Calculated properties

CsSn₂Br₅ (cesium tin bromide) (space group No. 140), -1.5% uniaxial deformation along [110]
functional: CHGNet 0.3.0 (machine-learned potential)
volume: 38.3 Å³ per atom
experiment: unstrained CsSn2Br5 (I4/mcm): volume 34.36 Å³/atom (diffraction)

BaCu₂TiS₄ (barium copper titanium sulfide) (space group No. 23)
functional: MACE-MPA-0 (machine-learned potential)
volume: 23.5 Å³ per atom

Li₂SrGeSe₄ (space group No. 121), at p = 1 GPa
functional: DFT (PBEsol)
volume: 23.0 Å³ per atom

C₄H₈N₂O₃ (space group No. 4), at p = 3 GPa
functional: MACE-MPA-0+D3(BJ) (machine-learned potential)
volume: 7.5 Å³ per atom
experiment: C4H8N2O3 (P21) at ambient pressure: volume 8.03 Å³/atom (90 K, diffraction)

RbUF₆ (rubidium uranium fluoride) (space group No. 148)
functional: DFT (r2SCAN)
volume: 17.2 Å³ per atom

intermetallic TaW₂ (space group No. 194)
functional: DFT-LDA
volume: 16.7 Å³ per atom

Cu2Cr3SbSe8 (space group R-3m), spins parallel
functional: AM05
volume: 20.9 Å³ per atom

Au2TaSe (space group R-3m)
functional: HISS
volume: 20.1 Å³ per atom

WTe₂ (tungsten telluride) (space group No. 187), -1% equibiaxial strain in (0001)
functional: r2SCAN+rVV10
volume: 26.0 Å³ per atom

Zr₄SiN₅ (space group No. 166), at p = 2 GPa
functional: DFT (r2SCAN)
volume: 11.2 Å³ per atom

B11 TiAg (space group P4/nmm), -0.8% uniaxial strain along [110]
functional: hybrid DFT (HSE06)
volume: 17.2 Å³ per atom
experiment: unstrained TiAg (P4/mmm): volume 17.17 Å³/atom (diffraction)

Cs₃K₂AgSb₂ (cesium potassium silver antimonide) (space group No. 166), -1.2% equibiaxial strain in (101̄0)
functional: hybrid DFT (HSE06)
volume: 41.9 Å³ per atom

ZrTi2Nb6 (space group C2/m)
functional: PET-OMat-S (machine-learned potential)
volume: 18.5 Å³ per atom

IrBO₃ (space group No. 167)
functional: DFT-LDA
volume: 8.9 Å³ per atom

AgH₄WNTe₄ (space group No. 82)
functional: MACE-MPA-0+D3(BJ) (machine-learned potential)
volume: 20.4 Å³ per atom

intermetallic Pt₂Al₃ (space group No. 164), -2.4% uniaxial deformation along [0001]
functional: PET-OMat-S (machine-learned potential)
volume: 16.1 Å³ per atom

MgBeZn₂Se₄ (magnesium beryllium zinc selenide) (space group No. 39)
functional: MACE-MPA-0 (machine-learned potential)
volume: 22.8 Å³ per atom

SiSe2 (space group P6322)
functional: r2SCAN+rVV10
volume: 33.5 Å³ per atom
experiment: SiSe2 (Ibam): volume 28.28 Å³/atom (diffraction)

intermetallic TiCoNiZn (space group No. 216)
functional: GAM
volume: 12.6 Å³ per atom

intermetallic Hf₄Zn₂Cd₅ (space group No. 10)
functional: DFT (PBEsol)
volume: 19.3 Å³ per atom

intermetallic LaAg₂Cd₂ (space group No. 139)
functional: DFT (r2SCAN)
volume: 24.2 Å³ per atom

Ta2AsP (space group Imm2), Imm2 order with 50% unlike pairs
functional: DFT (r2SCAN)
volume: 16.6 Å³ per atom

CsRbBr₂Cl₄ (space group No. 166)
functional: DFT (PBEsol)
volume: 30.9 Å³ per atom

Ta₆FeP₂ (tantalum iron phosphide) (space group No. 189)
functional: DFT (PBEsol)
volume: 15.4 Å³ per atom